crystal & space group & case & method & remark & result & experiment \\
\hline
TiNbN2 & P4/mmm & -0.8% uniaxial strain along [001] & MACE-MPA-0 (machine-learned potential) & - & atomic volume 10.2 Å³ per atom & - \\
Li3CoAl9Si5 & P-62m & - & DFT (PBE) & - & E_f -0.17 eV per atom & - \\
HfSiO4 & P-421m & at 2.5 GPa & PET-OMat-S (machine-learned potential) & - & atomic volume 10.2 Å³ per atom & HfSiO4 (I41/amd) at ambient pressure: volume = 10.73 Å³/atom (diffraction) \\
Ga2AlN3 & P3m1 & +2.4% uniaxial strain along [0001], other dimensions held & DFT (PBEsol) & - & min. optical phonon freq. at Γ (imag. as negative) 121.8 1/cm; mean clamped-ion dielectric constant 5.521; direction-averaged n(0) 2.350; optical anisotropy Δn (n_e − n_o) 0.025 & - \\
Pb3CdSSe3 & R3m & +2% biaxial strain in the (0001) plane, other dimensions held & DFT (PBEsol) & - & mean nearest-neighbour (NN) spacing 2.970 Å; shortest bond length from Cd to its first coordination sphere 2.891 Å; longest center-to-vertex distance in the Cd coordination polyhedron 2.891 Å & - \\
SrHfSe3 & Pm-3m & - & LAK & - & bulk modulus B 67 GPa & - \\
MnBiSbTe4 & - & atomically thin sheet, +3.6% biaxial strain in its plane & DFT (PBE) & - & electron affinity (EA) 4.53 eV & - \\
ErNi4Ag & F-43m & -1.5% biaxial strain in the (001) plane & r2SCAN meta-GGA & doubtful: the run may have ended in a false, metastable or unconverged electronic or spin state & density of electronic states g(E) within roughly 0.2 eV on either side of the Fermi level 1.433 states/eV per atom; spin polarization around the Fermi energy -78.03 %; largest single-site spin moment (m_max) 2.713 Bohr magnetons; energy relative to the unstrained structure 98.56 meV/atom; mean biaxial stress (tension positive) -4.150 GPa & - \\
ordered In1.5Al0.5O3 & R3 & +3% shear strain between [11-20] and [0001] & DFT (PBE) & - & mean nearest-neighbour (NN) spacing 2.012 Å; shortest bond length from In to its first coordination sphere 2.116 Å; longest center-to-vertex distance in the In coordination polyhedron 2.341 Å & - \\
W2Mo2S3Se5 & P3m1 & - & PBE+D3(BJ) & - & effective mass of electrons 0.59 m0 & - \\
zinc-blende HgSe & - & +0.75% biaxial strain in the (001) plane & PET-OMAD-S (machine-learned potential) & - & min. optical phonon freq. at Γ (imag. as negative) 122.0 1/cm & - \\
ordered Sn0.6Ge0.3Si0.1 & R3m & +1.6% biaxial strain in the (0001) plane & rSCAN & - & density of electronic states g(E) within roughly 0.2 eV on either side of the Fermi level 0.116 states/eV per atom & - \\
Ga7AlN8 & P3m1 & +1% biaxial strain in the (0001) plane & HSE06@PBE & - & calculated VBM–CBM gap 3.31 eV & - \\
Sn7C3Ge4 & R3m & - & vdW-DF-C09 & - & E_f 0.58 eV per atom & - \\
rock-salt GeTe & - & - & rVV10 & - & atomic volume 28.6 Å³ per atom & volume = 27.27 Å³/atom (diffraction) \\
ilmenite TiFeO3 & - & +2.25% shear strain between [1-100] and [0001] & DFT (PBEsol) & - & density of electronic states g(E) within roughly 0.2 eV on either side of the Fermi level 0.397 states/eV per atom; spin polarization around the Fermi energy -100 %; largest single-site spin moment (m_max) 3.540 Bohr magnetons; energy relative to the unstrained structure 0.824 meV/atom; tangential stress 1.158 GPa & unstrained TiFeO3 (ilmenite, R-3): ordered moment = 4 μB (for Fe) \\
AgAuO & Cmme & +2.4% uniaxial strain along [100] & r²SCAN+D4 & - & directionally averaged hole effective mass (harmonic mean) 0.352 m0; energy relative to the unstrained structure 0.851 meV/atom; uniaxial normal stress (compression negative) 0.651 GPa & - \\
A-La2O3 & - & -2.4% biaxial strain in the (0001) plane & DFT (PBEsol) & without LO-TO splitting & highest-frequency Γ mode without LO–TO splitting 443 1/cm & unstrained La2O3 (P-3m1): highest zone-centre phonon = 408 cm⁻¹ (single crystal, Raman spectroscopy) \\
Ba2ZrMnO6 & P4/mmm & - & r²SCAN+rVV10 & not the ground state & net magnetic moment μ 0.30 μB per atom & - \\
Pb3Si3N8 & P-6 & - & DFT (PBEsol) & - & ρ_calc 7.071 g/cc; mean nearest-neighbour (NN) spacing 1.853 Å; a-axis lattice constant 8.339 Å; c 3.189 Å; mean distance d_avg of the 4 nearest atoms from the Pb site 2.139 Å & - \\
AlN & P-6m2 & started as WC type & rVV10 & - & atomic volume 9.1 Å³ per atom & AlN (P63mc): volume = 10.43 Å³/atom (diffraction) \\
CdTe & P6422 & - & DFT (PBEsol) & - & isotropic shear modulus μ (Hill approximation) 17.33 GPa; Hill-averaged Young's modulus 46.34 GPa; Poisson's ratio (Hill) 0.337; longitudinal sound speed in the polycrystalline material 3.277 km s⁻¹; shear sound speed (polycrystalline) 1.625 km s⁻¹; Debye temperature (elastic) 174.1 K & CdTe (F-43m): shear modulus = 14.2 GPa, Young's modulus = 36.5 GPa (polycrystal, 298 K, hot-pressed), Poisson's ratio = 0.4; CdTe (cubic, F-43m): Debye temperature = 160 K; CdTe (zincblende, F-43m): longitudinal speed of sound = 3.4 km/s (300 K), transverse speed of sound = 1.7 km/s (300 K) \\
Hf2NbTiO8 & P-4m2 & - & r²SCAN+rVV10 & - & net magnetic moment μ 0.04 μB per atom & - \\
NiS3 & Pmmm & - & DFT (PBEsol) & - & atomic volume 13.8 Å³ per atom & - \\